We ran rev-vdW-DF2 on monoclinic Sn2PtSe5S [Cm, monoclinic] and found that its volume is 24 Å³/atom.
We ran DFT-r2SCAN on monoclinic InAl7As7P [Cm, monoclinic] and found that its volume is 23 Å³/atom.
When tetragonal YScGa6 [P4/mmm, tetragonal] is calculated with PET-MAD-S 1.6 (machine-learned potential), the volume is 18 Å³/atom.
We ran PET-OMat-S (machine-learned potential) on Ga2Se3 [P61] (+0.5% biaxial strain in the (10-10) plane) and found that its volume is 27 Å³/atom. Experimentally, unstrained Ga2Se3 (Cc) has a volume of 24.56 Å³/atom (diffraction).
When ZrNi2Si2 [I4/mmm] is calculated with HSE12, the volume is 13 Å³/atom. As measured, it has a volume of 13.61 Å³/atom (diffraction).
We ran r2SCAN+D3(BJ) on orthorhombic Ta2WVS8 [Imm2, orthorhombic] (at 0.5 GPa) and found that its volume is 18 Å³/atom.
We ran PET-OMat-S (machine-learned potential) on orthorhombic VFe5 [Cmmm, orthorhombic] and found that its volume is 12 Å³/atom.
We ran DFT-HSE06 on trigonal In3Al3P4As2 [P3m1, trigonal] ((0001) in-plane biaxial strain of +3%) and found that its volume is 25 Å³/atom.